Computed values

Crystal; Space group; Case; lab value; Functional; Remark; Result
Zn2Sr3O5; Immm; -; -; HSE06; -; volume per atom 14.5 Å^3/atom
YTi2Ge2; I4/mmm; -; -; r2SCAN; doubtful; Drude ħω_p (c-axis component) 4.258 eV
A15 Nb3Pt; Pm-3n; -; volume = 17.13 Å³/atom (diffraction); LDA; -; volume per atom 16.5 Å^3/atom
Al2RhIr; Fm-3m; -; -; r²SCAN+rVV10; -; ΔHf -1.09 eV atom⁻¹
Li2RbCs3P2; Pm; -; -; LDA; -; calculated bandgap 1.06 eV
palladium ditelluride; P-3m1; uniaxial [0001] strain of -1.5%; -; HSE06; -; "electronic density of states near the Fermi level (within about 0.2 eV) 0.389 states/eV per atom; mean magnitude of the group velocity on the Fermi surface 7.086 10⁵ m/s; strain-induced change in total energy 0.925 meV atom⁻¹; uniaxial stress (+ tensile, − compressive) -0.888 GPa"
AlCoF6; R-3; -; -; PBEsol; -; bulk elastic modulus 33 GPa
Al2Hf; P6/mmm; -; -; HSE06; -; "electronic density of states near the Fermi level (within about 0.2 eV) 0.345 states/eV per atom; mean magnitude of the group velocity on the Fermi surface 7.635 10⁵ m/s"
Ti2CdC; R3m; -; -; HSE06; -; ΔHf -0.64 eV atom⁻¹
Mo2WSTe3Se2; Cm; (001)-plane biaxial strain: -1.5%; -; r²SCAN+rVV10; without LO-TO splitting; maximum zone-center phonon frequency (no LO-TO splitting) 383 cm-1
AuCo2Fe2Ti; Imm2; -; -; PBEsol+DMFT; -; "largest local d moment surviving at long times in the paramagnet 1.846 μ_B; max. instantaneous d moment 2.366 μ_B"
Zr2Ga; I4/mcm; -; volume = 20.39 Å³/atom (diffraction); MACE-MPA-0 (machine-learned potential); -; volume per atom 20.3 Å^3/atom